Computed values

PBE predicts that cubic yttrium scandium aluminum garnet (Ia-3d) has a formation energy per atom of -3.38 eV atom⁻¹. LAK gives TaFe2 (P63/mmc) a formation energy per atom of -0.01 eV atom⁻¹. As measured, it has a formation enthalpy of -13.8 kcal/mol (298 K). r2SCAN gives cubic praseodymium hexaboride (Pm-3m) a formation energy per atom of -0.55 eV atom⁻¹. HSE06+D3 gives orthorhombic perovskite terbium orthoferrite a formation energy per atom of -2.84 eV atom⁻¹. Experimentally, it has a formation enthalpy of -1372 kJ/mol, or -2.845 eV/atom (298.15 K, solid-state electrochemical cells and DSC). PBE0 predicts that orthorhombic gadolinium manganite (Pnma) has a formation energy per atom of -2.81 eV atom⁻¹. LAK gives samarium aluminate perovskite a formation energy per atom of -3.55 eV atom⁻¹. When it is measured, the formation enthalpy is -1790 kJ/mol (perovskite, 298 K). r2SCAN+D3 predicts that antifluorite sodium oxide has a formation energy per atom of -1.42 eV atom⁻¹. In the lab, it shows a formation enthalpy of -430.6 kJ/mol (C1 type, 298 K). vdW-DF2 predicts that Co3S4 (Fd-3m) has a formation energy per atom of -0.49 eV atom⁻¹. When it is measured, the formation enthalpy is -360 kJ/mol, or -0.53 eV/atom (298 K, thermochemical tables). PBE gives CsLu7S11 (Cmce) a formation energy per atom of -2.01 eV atom⁻¹. vdW-DF-cx gives lawrencite (FeCl2) (R-3m) a formation energy per atom of -0.85 eV atom⁻¹. In experiments on it, the formation enthalpy is -341 kJ/mol, or -1.178 eV/atom (hexagonal, 298 K). rev-vdW-DF2 predicts that 1T-nickel ditelluride (P-3m1) has a formation energy per atom of -0.24 eV atom⁻¹. Measurements on it find a formation enthalpy of -21 kcal/mol, or -0.304 eV/atom (298 K). PBE gives cubic ceria a formation energy per atom of -3.43 eV atom⁻¹. In the lab, it shows a formation enthalpy of -1090.4 kJ/mol (cubic, 298 K). PBE predicts that normal spinel zinc ferrite has a formation energy per atom of -1.25 eV atom⁻¹. As measured, ZnFe2O4 (Fd-3m) has a formation enthalpy of -1179 kJ/mol (298 K). PBE+D3 predicts that inverse Heusler Fe2CoSi (F-43m) has a formation energy per atom of -0.43 eV atom⁻¹. r2SCAN+rVV10 gives ε-iron monosilicide (P213) a formation energy per atom of -0.30 eV atom⁻¹. Experimentally, it has a formation enthalpy of -19.2 kcal/mol (298 K, listed as formation energy). HSEsol gives cubic perovskite barium iridate a formation energy per atom of -1.61 eV atom⁻¹. r2SCAN+D4 gives tetragonal tin monoxide a formation energy per atom of -1.40 eV atom⁻¹. As measured, SnO (P4/nmm) has a formation enthalpy of -286 kJ/mol (tetragonal). r2SCANh gives magnesiochromite (magnesium chromite) a formation energy per atom of -2.71 eV atom⁻¹. Experiment gives it a formation enthalpy of -1778 kJ/mol (298 K). PBE+U predicts that cubic double perovskite barium magnesium tungstate has a formation energy per atom of -2.91 eV atom⁻¹. optB88-vdW gives FeBr2 (P-3m1) a formation energy per atom of -0.46 eV atom⁻¹. Measurements on it find a formation enthalpy of -249.8 kJ/mol (298 K). revPBE+D3 gives orthorhombic CsCeCdSe3 (Cmcm) a formation energy per atom of -1.28 eV atom⁻¹. LAK gives orthorhombic lanthanum sulfide (Pnma) a formation energy per atom of -2.50 eV atom⁻¹. In experiments on La2S3 (Pnma), the formation enthalpy is -1184.1 kJ/mol (rhomb, 298 K). LAK gives cubic cesium lead chloride (Pm-3m) a formation energy per atom of -1.87 eV atom⁻¹. vdW-DF-cx gives orthorhombic lanthanum rhodate a formation energy per atom of -2.27 eV atom⁻¹. optB86b-vdW predicts that tetragonal BaCuTeF (P4/nmm) has a formation energy per atom of -2.02 eV atom⁻¹. r2SCAN+rVV10, corrected for spin-orbit coupling gives monoclinic lead chromate a formation energy per atom of -1.74 eV atom⁻¹. Experiment gives it a formation enthalpy of -915 kJ/mol (monoclinic). r2SCAN+D3 predicts that Tl-2212 (Tl-2212) has a formation energy per atom of -1.75 eV atom⁻¹. r2SCAN-L gives alpha-zirconium monosilicide (Pnma) a formation energy per atom of -0.89 eV atom⁻¹. Measurements on ZrSi (Pnma) find a formation enthalpy of -37 kcal/mol (FeB type, 298 K). PET-OMat (a learned potential that was trained on PBE), at its own relaxed structure and not DFT's gives PbCl2-type ThS2 (Pnma) a formation energy per atom of -1.98 eV atom⁻¹. Measurements on it find a formation enthalpy of -626.3 kJ/mol (298 K). HSE06 gives tetragonal calcium carbide (I4/mmm) a formation energy per atom of -0.01 eV atom⁻¹. Measurements on it find a formation enthalpy of -62.7 kJ/mol, or -0.217 eV/atom (298 K). vdW-DF-cx gives AgGaTe2 (I-42d) a formation energy per atom of -0.19 eV atom⁻¹. When it is measured, the formation enthalpy is -140.2 kJ/mol. rev-vdW-DF2 gives orthorhombic chromium hexacarbonyl (Pnma) a formation energy per atom of -0.78 eV atom⁻¹.